Computed values

Q: What does r2SCAN give for ordered Sn0.5Ge0.5 (space group #186)?
A: The volume per atom is 29 Å³/atom.

Q: What does MS0 give for diamond cubic tin?
A: The volume per atom is 35 Å³/atom.
In the lab, Sn (Fd-3m) shows a volume of 34.19 Å³/atom (diffraction).

Task: estimate the rVV10 result for AlB2-type hafnium diboride ([1-100] axis strained uniaxially by +2%).
Answer: volume per atom 10 Å³/atom
Experiment gives unstrained HfB2 (P6/mmm) a volume of 9.90 Å³/atom (diffraction).

Q: What does PBEsol give for ordered In0.25Al0.75Sb (space group #115)?
A: The volume per atom is 31 Å³/atom.

Task: estimate the r2SCAN result for KCdSbBr5Cl (space group #1).
Answer: volume per atom 35 Å³/atom

Q: What does MACE-MPA-0+D3(BJ) (machine-learned potential) give for La2AlSbTe6 (space group #8)?
A: The volume per atom is 35 Å³/atom.

Q: What does HISS give for CdHg4Se4Te (space group I-4m2)?
A: The volume per atom is 30 Å³/atom.

Q: What does PBEsol give for Fr2AsP2 (space group Fmmm)?
A: The volume per atom is 37 Å³/atom.

Q: What does HISS give for alpha-diplatinum silicide?
A: The volume per atom is 15 Å³/atom.
In the lab, it shows a volume of 15.49 Å³/atom (diffraction).

Task: estimate the SevenNet-l3i5 (machine-learned potential) result for InB3N4 (space group #8) (+0.5% biaxial strain parallel to (001)).
Answer: volume per atom 9 Å³/atom

Q: What does PBEsol give for AgRh3Cu6 (space group Pm)?
A: The volume per atom is 13 Å³/atom.

Task: estimate the PBEsol result for RuPtAl2 (space group P4/mmm).
Answer: volume per atom 14 Å³/atom

Q: What does r2SCAN give for ZnCdSi2P3As (space group P1)?
A: The volume per atom is 21 Å³/atom.

Q: What does r2SCAN+D3(BJ) give for HgHCl (space group #1)?
A: The volume per atom is 23 Å³/atom.

Q: What does HSE06 give for In4Al4NAs7 (space group #160)?
A: The volume per atom is 24 Å³/atom.

Task: estimate the r2SCAN result for SrTi2Pt2 (space group I4/mmm).
Answer: volume per atom 21 Å³/atom

Q: What does PET-OMat-S (machine-learned potential) give for ZrCo2Al (space group #139)?
A: The volume per atom is 14 Å³/atom.

Q: What does PBEsol give for Sr4Ti3O10 (space group I4/mmm) (+0.8% biaxial strain in the (110) plane)?
A: The volume per atom is 13 Å³/atom.

Q: What does LDA give for CuGa7 (space group Fm-3m)?
A: The volume per atom is 16 Å³/atom.

Q: What does mBEEF give for PbSi4C (space group #44) ([010] axis strained uniaxially by -3.6%)?
A: The volume per atom is 19 Å³/atom.

Task: estimate the LDA result for Al2At3 (space group #141).
Answer: volume per atom 35 Å³/atom

Task: estimate the PET-OMat-S (machine-learned potential) result for Sn2Ge4Si3C3 (space group #8).
Answer: volume per atom 18 Å³/atom

Task: estimate the MACE-MPA-0 (machine-learned potential) result for CsBaSrO6I (space group #146).
Answer: volume per atom 19 Å³/atom

Q: What does N12 give for Zn2CdS2Se (space group P3m1)?
A: The volume per atom is 18 Å³/atom.